According to rSCAN, Ba4Mg4PbGe3 (I4mm) (remark: doubtful: it includes the strain energy of another functional's geometry) has an enthalpy of formation of -0.62 eV per atom. According to MS0, Ta₂RuPt (I4/mmm) (remark: doubtful: it includes the strain energy of another functional's geometry) has an enthalpy of formation of -0.56 eV per atom. According to PBEsol, Ta₆Ru₇ (R-3m) has an enthalpy of formation of -0.17 eV per atom. According to MS2, CsKSiF₂Br₂Cl₂ (F222) (remark: doubtful: it includes the strain energy of another functional's geometry) has an enthalpy of formation of -2.01 eV per atom. At the r2SCAN level, TlAuI6 (C2/m) shows an enthalpy of formation of -0.39 eV per atom. At the r2SCAN level, VFe₂Pt₂ (C2/m) (remark: doubtful: it includes the strain energy of another functional's geometry) shows an enthalpy of formation of -0.35 eV per atom. At the PET-OMat-S (machine-learned potential) level, Y₂CrMoCSi₂ (Cm) shows an enthalpy of formation of -0.60 eV per atom. At the PBEsol level, K₂PdF₃Br (Amm2) shows an enthalpy of formation of -1.94 eV per atom. At the LDA level, HfZrMo2Si2 (Pmn21) (remark: doubtful: it includes the strain energy of another functional's geometry) shows an enthalpy of formation of -0.75 eV per atom. At the SevenNet-l3i5 (machine-learned potential) level, Hf₄AuSnN₂ (P-6m2) shows an enthalpy of formation of -1.10 eV per atom. According to PBEsol, a 2D slab of AsP (C2/m) (1-layer slab) (remark: doubtful: it includes the strain energy of another functional's geometry) has an enthalpy of formation of 0.13 eV per atom. At the rev-vdW-DF2 level, ScAlSe₃ (Cmc2₁) shows an enthalpy of formation of -1.23 eV per atom. At the MACE-MPA-0 (machine-learned potential) level, Ir₃RhIn₄ (I4/mmm) shows an enthalpy of formation of -0.16 eV per atom. At the PBEsol level, La₂YIn₃Se₄S₂ (P-1) shows an enthalpy of formation of -1.34 eV per atom. At the PBEsol level, La₂Ni₂Au (Cmmm) shows an enthalpy of formation of -0.51 eV per atom. According to HSE06, a 2D slab of YGaI₄ (C2/m) (1-layer slab) (remark: doubtful: it includes the strain energy of another functional's geometry) has an enthalpy of formation of -1.28 eV per atom. At the AM05 level, WVO₄ (I4₁md) (remark: doubtful: it includes the strain energy of another functional's geometry) shows an enthalpy of formation of -2.14 eV per atom. At the r2SCAN level, BaPdBiSb (Cmcm) (remark: doubtful: it includes the strain energy of another functional's geometry) shows an enthalpy of formation of -0.82 eV per atom. At the PBEsol level, Sc₅RhGa₄ (P4/mmm) shows an enthalpy of formation of -0.72 eV per atom. At the PET-OMat-S (machine-learned potential) level, Ta4Mn (I4/m) shows an enthalpy of formation of -0.07 eV per atom. At the r2SCAN level, Ge4Sb2Te5Se (Pm) (remark: doubtful: it includes the strain energy of another functional's geometry) shows an enthalpy of formation of -0.01 eV per atom. According to rev-vdW-DF2, ordered Sn₀.₅Ge₀.₅Se₂ (P2₁/m) has an enthalpy of formation of -0.22 eV per atom. At the HSE06 level, Ti₂Ga (Cmcm) (remark: doubtful: it includes the strain energy of another functional's geometry) shows an enthalpy of formation of -0.38 eV per atom. Experiment gives Ti2Ga (P63/mmc) a formation enthalpy of -117 kJ/mol, or -0.404 eV per atom (give or take 0.015, by high-temperature direct synthesis calorimetry). At the WC level, SrAu₄In (F-43m) shows an enthalpy of formation of -0.43 eV per atom.